Crystal; Space group; System; measured; Functional; Energy of formation [eV/atom]
CaZn2Al2; I4/mmm; -; -; r2SCAN; -0.3
Li₂MnAlN₄; Pc, monoclinic; -; -; r2SCAN; -0.5
matlockite-type CaBrF; -; -; -; HSE06; -3.2
EuCu₄P₃; P4/mmm, tetragonal; -; -; r2SCAN; -0.5
KN3; R-3m; -; KN3 (I4/mcm): formation enthalpy 1.381 kJ/mol (thermochemical measurement); HSE06; -0.1
Pd6CuZn2Tl; P4/nmm; -; -; r2SCAN; -0.4
BaSrRu₂O₆; P4/mmm, tetragonal; -; -; r2SCAN; -2.0
U₄MoSi₃; I4/mcm, tetragonal; -; -; r2SCAN; -0.4
CuGaI₄; I4̄, tetragonal; -; -; HSEsol; -0.5
Rb₂Sr₂Co₂O₇; P3̄1m, trigonal; -; -; r2SCAN+U; -1.8
Cr₂S₂Cl; Pnma, orthorhombic; -; -; r2SCAN; -1.1
Ba₂HfSnO₆; Fm3̄m, cubic; -; -; r2SCAN; -3.1
Ba₆N₃Br₂Cl; P3̄m1, trigonal; -; -; r2SCAN+rVV10; -1.6
GdScWO₆; P3̄1c, trigonal; -; -; r2SCAN+U; -3.2
MnRuCl6; C2/c; -; -; r2SCAN+rVV10; -1.1
Na₃Mn₂Sb₃O₁₂; P1, triclinic; -; -; r2SCAN+U; -1.9
Fe₂O₂(CO₃); Cc, monoclinic; -; -; PBE; -1.3
baddeleyite-type LuOF; -; -; -; r2SCAN+rVV10; -4.2
Be₃H₄F₂; P1, triclinic; -; -; r2SCAN; -1.2
Ca₂(BH₄)₃H; Pm, monoclinic; -; -; PBE; -0.3
Li5Cr3O8; F222; -; -; r2SCAN+U; -2.3
Mn4RuB2P; I4/mcm; -; -; r2SCAN; -0.4
KTcCl₃; C2/c, monoclinic; -; -; r2SCAN+rVV10; -1.5
3R-MoS₂; -; -; MoS2 (P63/mmc): formation enthalpy -0.9539 eV/atom (single crystal, 298 K); r2SCAN+D4; -1.0
Na2TiCl4; Pbam; -; -; r2SCAN+U+rVV10; -2.0
TcRhSi₂; P2₁, monoclinic; -; -; r2SCAN; -0.7
HfAuAl; Pnma, orthorhombic; -; -; r2SCAN; -0.6
Hf₃Co₄Si₄; Immm, orthorhombic; -; -; r2SCAN; -0.7
Cu2TiAl; P4/mmm; no spin; -; r2SCAN; -0.3
Li₄TeO₅; I4/m, tetragonal; -; -; r2SCAN; -1.9
VCr₂B₂; Cmmm, orthorhombic; -; -; r2SCAN; -0.5
Fe₄Co₈GaGe₃; Pm3̄m, cubic; -; -; r2SCAN; -0.2